{"formula": "cubic aluminum monophosphide", "xc": "PBEsol", "orientationally averaged electronic relative permittivity εr,∞": 8.334, "direction-averaged n(0)": 2.887, "ne − no": 0.000, "experiment": "electronic permittivity = 7.54, refractive index = 3 (zincblende, 298 K)"}
{"formula": "ZnCdBeTe3", "sg": "#156", "xc": "PBEsol", "remark": "doubtful", "orientationally averaged electronic relative permittivity εr,∞": 8.566, "direction-averaged n(0)": 2.927}
{"formula": "B1 magnesium selenide", "case": "+1.8% shear strain between [110] and [001]", "xc": "PBEsol", "orientationally averaged electronic relative permittivity εr,∞": 6.711, "direction-averaged n(0)": 2.591, "experiment": "unstrained MgSe (rock salt, Fm-3m): refractive index = 2.44 (at 589 nm); unstrained MgSe (rock-salt, Fm-3m): electronic permittivity = 5.95"}
{"formula": "Li3NaO2", "sg": "#224", "xc": "PBEsol", "orientationally averaged electronic relative permittivity εr,∞": 3.011, "direction-averaged n(0)": 1.735, "ne − no": 0.000}
{"formula": "HgBeS2", "sg": "#115", "xc": "PBEsol", "remark": "doubtful", "orientationally averaged electronic relative permittivity εr,∞": 7.741, "mean κ_lat (T = 300 K) [W/(m·K)]": 4.881, "κL (⊥ c, 300 K) [W/(m·K)]": 6.180, "c-axis lattice thermal conductivity at 300 K [W/(m·K)]": 2.283, "average lattice thermal conductivity of the isotopically pure crystal at 300 K [W/(m·K)]": 4.917, "direction-averaged n(0)": 2.782}
{"formula": "CuKTe", "sg": "#129", "xc": "PBEsol", "remark": "doubtful", "orientationally averaged electronic relative permittivity εr,∞": 8.397, "direction-averaged n(0)": 2.898}
{"formula": "TiNiSi", "sg": "F-43m", "xc": "PBEsol", "remark": "doubtful", "orientationally averaged electronic relative permittivity εr,∞": 21.30, "mean κ_lat (T = 300 K) [W/(m·K)]": 36.94, "average lattice thermal conductivity of the isotopically pure crystal at 300 K [W/(m·K)]": 42.25, "direction-averaged n(0)": 4.615}
{"formula": "Fe4Nb4Sb3As", "sg": "#215", "xc": "PBEsol", "remark": "doubtful", "orientationally averaged electronic relative permittivity εr,∞": 23.86, "direction-averaged n(0)": 4.885}